[BEEF-vdW] orthorhombic Fe₃Sr₂O₅ (Cmmm): density of states within about 0.2 eV of the Fermi level = 0.559 states/eV per atom, spin polarisation near the Fermi level = -73.17 %, largest spin moment on one atom = 3.132 μB
[DFT (PBEsol)] monoclinic Sn₂Pd₂Ba (C2/m): formation energy = -0.7 eV per atom
[optB88-vdW] orthorhombic YSeI (Pmmn), -3% biaxial strain in the (001) plane: lowest optical phonon at the zone centre (negative if imaginary) = 39.73 cm⁻¹
[r²SCAN+D3(BJ)] CsK2Rb2F5 (C2/m) (remark: doubtful: it includes the strain energy of another functional's geometry): formation energy = -2.9 eV per atom
[PET-OMat-S (machine-learned potential)] rhombohedral Al₃VZr₂ (R-3m), -1.2% uniaxial strain along [0001]: volume = 18 Å³ per atom
[DFT (r2SCAN)] orthorhombic Ru₄Sr₂Si₂AsP (Amm2), -2% uniaxial strain along [010]: longest distance from P to its first shell of neighbours = 2.301 Å, mean transverse strain = 0.599 %
[PET-OMat-S (machine-learned potential)] monoclinic GaInLu₄N₆ (P2/m): lowest optical phonon at the zone centre (negative if imaginary) = 15.73 cm⁻¹
[DFT (r2SCAN)] trigonal Ga₅In₃P₈ (P3m1): lowest optical phonon at the zone centre (negative if imaginary) = 33.10 cm⁻¹, mean lattice thermal conductivity at 300 K = 33.70 W/(m K), lattice thermal conductivity across the c axis at 300 K = 38.83 W/(m K), lattice thermal conductivity along the c axis at 300 K = 23.44 W/(m K), mean lattice thermal conductivity at 300 K with a single isotope of each element = 34.64 W/(m K)
[Stillinger-Weber (force field)] rhombohedral Zn₃CdS₂Te₂ (R3m): volume = 25 Å³ per atom
[PET-OMAD-S (machine-learned potential)] orthorhombic Zn₃MgCsAs₃ (Pmm2), on the lattice of CsCdZn3As3 (remark: without LO-TO splitting): highest zone-center phonon frequency = 298 cm⁻¹
[rVV10] monoclinic In₃Ca₃S₃I₂Cl (Cm): hole mass (harmonic mean over directions) = 0.511 m_e, shear modulus (Hill average) = 11.53 GPa, Young's modulus (Hill average) = 29.61 GPa, highest zone-centre vibration of the computed cell = 243.9 cm⁻¹, energy of mixing from CaInSCl and CaInSI in the R3m structure = 2.818 meV/atom, Poisson's ratio (Hill average) = 0.284
[SevenNet-0 (machine-learned potential)] tetragonal AlAg₂Y₃ (P4/mmm): volume = 24 Å³ per atom
[rVV10] monoclinic La₂MgSiO₆ (C2/m): mean electron effective mass = 0.72 electron masses
[hybrid DFT (HSE06)] Ba2Ag (R-3m) (remark: doubtful: it includes the strain energy of another functional's geometry): formation energy = -0.1 eV per atom
[r²SCAN+D3(BJ)] trigonal TiO₂ (P-3m1): highest zone-centre vibration of the computed cell = 652.1 cm⁻¹
[Vashishta (force field)] quartz (SiO₂) (P3₂21), at 8 GPa: volume = 11 Å³ per atom [experiment: SiO2 (P3221) at ambient pressure: volume = 12.56 Å³/atom (diffraction)]
[DFT (r2SCAN)] monoclinic TiSc₂C₂ (C2/c), on the lattice of Sc2VC2: theoretical band gap = 0.0 eV
[DFT (PBEsol)] monoclinic HgMgSeTe (Cm): volume = 31 Å³ per atom
[r²SCAN0+SOC] tetragonal NbTlBa₂O₆ (I4/m): theoretical smallest direct gap = 5.256 eV
[vdW-DF2] In4P2AsSb (P3m1), -2% biaxial strain in the (0001) plane: volume = 31 Å³ per atom
[PET-MAD-S 1.6+D3(BJ) (machine-learned potential)] trigonal Ga₃AlSe₄F₄ (P3m1): lowest optical phonon at the zone centre (negative if imaginary) = 58.93 cm⁻¹
[RPA@r²SCAN] monoclinic AlInSc₂N₄ (Pm): formation energy = -1.2 eV per atom
[DFT (r2SCAN)] La6Al2O (Fm-3m), +1.5% uniaxial strain along [110], other dimensions held: mean distance to the nearest neighbour = 2.750 Å, shortest distance from Al to its first shell of neighbours = 3.577 Å, longest distance from Al to its first shell of neighbours = 3.631 Å
[hybrid DFT (HSE06)] rhombohedral SnAuAs (R3m) (remark: doubtful): mean electron effective mass = 0.21 electron masses
[DFT (r2SCAN)] tetragonal Ru₃Nb₂La (P4/mmm), +0.8% biaxial strain in the (100) plane: lattice constant c = 10.84 Å, density = 9.547 g/cm³, mean distance to the nearest neighbour = 2.739 Å, shortest distance from Ru to its first shell of neighbours = 2.620 Å, longest distance from Ru to its first shell of neighbours = 3.193 Å, strain normal to the (100) plane = -0.423 %
[DFT (r2SCAN)] trigonal ZnHg₅Se₂Te₄ (P3m1): density = 7.436 g/cm³, mean distance to the nearest neighbour = 2.712 Å, lattice constant a = 4.503 Å, mean distance from the Hg site to its 4 nearest neighbours = 2.773 Å
[DFT (r2SCAN)] rhombohedral Cd₄MgS₂Se₃ (R3m), -4.5% uniaxial strain along [0001]: mean transverse strain = 1.414 %
[DFT (PBEsol)] monoclinic Ag₄CaBaS₄ (C2/m): bulk modulus = 65 GPa
[PET-OMAD-S (machine-learned potential)] triclinic Sn₂CdZnP₃Sb (P1): formation energy = -0.1 eV per atom
[vdW-DF-C09] tetragonal GaCuBa (P4/nmm): density of states within about 0.2 eV of the Fermi level = 0.771 states/eV per atom
[DFT (PBEsol)] cubic RuNbP (F-43m) (remark: without LO-TO splitting): highest zone-center phonon frequency = 285 cm⁻¹
[TASK] CdZnSc4O8 (F-43m): mean electron effective mass = 0.48 electron masses